Simulation summary

According to WC, ordered Na<sub>0.5</sub>Li<sub>0.5</sub>S (P3m1, #156) (biaxially strained by +0.75% in the (0001) plane) has a calculated E<sub>g</sub> (direct) of 1.168 eV. According to PW91, CuInO2 (Pna21) has a calculated E<sub>g</sub> (direct) of 0.522 eV. According to HSE06@PBE, hafnium(IV) sulfide (HfS<sub>2</sub>) (Fd-3m, #227) has a calculated E<sub>g</sub> (direct) of 1.567 eV. At the HSE level, In<sub>5</sub>AlAs<sub>4</sub>P<sub>2</sub> (Pmm2, #25) shows a calculated E<sub>g</sub> (direct) of 0.988 eV. According to PBEsol+D3, magnesium aluminium oxide spinel (Fd-3m, #227) has a calculated E<sub>g</sub> (direct) of 5.202 eV. At the HSE06@PBE level, Y<sub>3</sub>NbO<sub>7</sub> (Cmmm, #65) shows a calculated E<sub>g</sub> (direct) of 4.779 eV. According to GW (G₀W₀@PBE), rutile zinc(II) fluoride (P4<sub>2</sub>/mnm, #136) (+2.25% shear, axes [001] and [100]) has a calculated E<sub>g</sub> (direct) of 6.978 eV. Experiment gives unstrained ZnF2 (P42/mnm) a band gap of 7.0 eV. According to HSE, LiBaP (P-62m, #189) (biaxially strained by +2.4% in the (0001) plane) has a calculated E<sub>g</sub> (direct) of 1.335 eV. At the PBE0@PBE level, zinc-blende beryllium monoxide (biaxially strained by -0.8% in the (111) plane) shows a calculated E<sub>g</sub> (direct) of 10.06 eV. Experimentally, unstrained BeO (wurtzite, P63mc) has a band gap of 10.6 eV. According to AM05, silicon(IV) oxide (SiO<sub>2</sub>) (P6<sub>4</sub>22, #181) has a calculated E<sub>g</sub> (direct) of 5.796 eV. Experiment gives SiO2 (P42/mnm) an optical gap of 8.75 eV (single crystal, 290 K, optical absorption threshold). According to PBE+D3(BJ), In2Al3SbAs4 (Cm) has a calculated E<sub>g</sub> (direct) of 0.219 eV. At the GLLB-SC level, CdAl<sub>2</sub>GeO<sub>6</sub> (R3, #146) (+2.25% shear, axes [1-100] and [11-20]) shows a calculated E<sub>g</sub> (direct) of 4.697 eV. At the rSCAN level, CdZnSSe (R3m) shows a calculated E<sub>g</sub> (direct) of 1.490 eV. When Cd0.5Zn0.5S0.5Se0.5 (wurtzite, P63mc) is measured, the band gap is 2.45 eV (film, 300 K, optical transmission). At the LDA level, Pb<sub>2</sub>SnGeF<sub>8</sub> (P4mm, #99) shows a calculated E<sub>g</sub> (direct) of 3.435 eV. At the GFN1-xTB (tight binding) level, 3C-carborundum (F-43m, #216) (biaxially strained by -1.5% in the (110) plane) shows a calculated E<sub>g</sub> (direct) of 3.727 eV. Experimentally, unstrained SiC (3C, F-43m) has a smallest direct gap of 6.0 eV (298 K). At the HSE level, In<sub>3</sub>GaTeSe<sub>3</sub> (P3m1, #156) shows a calculated E<sub>g</sub> (direct) of 0.797 eV. At the HSE level, an isolated sheet of lithium bromide (LiBr) shows a calculated E<sub>g</sub> (direct) of 6.638 eV. At the r²SCAN level, gallium mononitride (GaN) (P6<sub>3</sub>/mmc, #194) shows a calculated E<sub>g</sub> (direct) of 1.888 eV. When GaN (2H, P63mc) is measured, the band gap is 3.4 eV. According to r²SCAN, an isolated sheet of ordered InSe<sub>0.5</sub>S<sub>0.5</sub> has a calculated E<sub>g</sub> (direct) of 2.483 eV. According to GW (G₀W₀@PBE), Zn2SSe (P-4m2) (+2.4% uniaxial strain along [001]) has a calculated E<sub>g</sub> (direct) of 2.351 eV. At the HSEsol level, a sheet of MoSeTe (+4.8% biaxial strain in its plane) shows a calculated E<sub>g</sub> (direct) of 1.463 eV. According to GGA-PBEsol, Cs<sub>2</sub>FCl (R-3m, #166) (+2.4% biaxial (0001) strain at constant perpendicular cell length) has a calculated E<sub>g</sub> (direct) of 4.959 eV. According to PBE0, Mo2SeTe3 (P3m1) (+1.6% uniaxial strain along [0001], other dimensions held) (remark: doubtful: the pseudopotential, basis or grid may have caused an error) has a calculated E<sub>g</sub> (direct) of 1.980 eV. At the LDA level, Ga4PAs3 (Amm2) (+1.5% biaxial strain in the (001) plane) shows a calculated E<sub>g</sub> (direct) of 0.349 eV. Measurements on Ga4PAs3 (alloy, F-43m) find a band gap of 1.72 eV (film, photoluminescence). At the PBE0@PBE level, rhombohedral KNbO3 (R3m) shows a calculated E<sub>g</sub> (direct) of 5.496 eV. At the HSE06@PBE level, ordered MoSe<sub>1.5</sub>Te<sub>0.5</sub> (P3m1, #156) (biaxially strained by -0.75% in the (0001) plane) shows a calculated E<sub>g</sub> (direct) of 1.773 eV. Experimentally, MoSe1.5Te0.5 (alloy, P63/mmc) has an optical gap of 1.42 eV (1 layer, photoluminescence peak). At the LAK level, Ba1 Hf2 O6 Sr1 (Fm3̄m) shows a calculated E<sub>g</sub> (direct) of 4.485 eV. At the GGA-PBEsol level, BaSrTi2O6 (P4/mmm) (-0.75% biaxial strain in the (100) plane) shows a calculated E<sub>g</sub> (direct) of 2.045 eV. Measurements on BaSrTi2O6 (alloy, Pm-3m) find a smallest direct gap of 3.96 eV (film, optical transmittance). At the r²SCAN level, zinc telluride (ZnTe) (P6<sub>3</sub>mc, #186) shows a calculated E<sub>g</sub> (direct) of 1.793 eV. Measurements on ZnTe (F-43m) find a band gap of 2.2 eV (approximate). At the HSE06@PBE level, BiSbSe<sub>3</sub> (C2/m, #12) (remark: doubtful: the step to a band edge, which was taken from another method's bands, may not hold here) shows a calculated E<sub>g</sub> (direct) of 0.511 eV. According to PBE0, silicon(IV) selenide (SiSe<sub>2</sub>) (P3<sub>1</sub>21, #152) (+1% biaxial (0001) strain at constant perpendicular cell length) has a calculated E<sub>g</sub> (direct) of 3.301 eV. According to PBE+D3, MgCdTe2 (P-4m2) (-1.6% uniaxial strain along [001]) has a calculated E<sub>g</sub> (direct) of 1.375 eV.